First-principles data

Crystal, Symmetry, Case, experimental value, Method, Result
LaNi2Si, R-3m, -, -, DFT (r2SCAN), "line resistivity at 8 nm linewidth and 300 K (square cross-section, r2SCAN) 20.5 μΩ cm"
HfMoNi6, P-6m2, (0001) facet, -, DFT (r2SCAN), "Ead (intact H2, r2SCAN) -0.42 eV"
LaSi3N5, P212121, -, "optical gap = 4.5 eV (as the onset of absorption, at an unstated temperature, by diffuse reflectance)", hybrid DFT (HSE06), calculated direct gap Eg^dir 4.83 eV
Ta2V3Ge, P63/mmc, -, -, r2SCAN+rVV10, magnetic moment per atom 0.00 Bohr magnetons per atom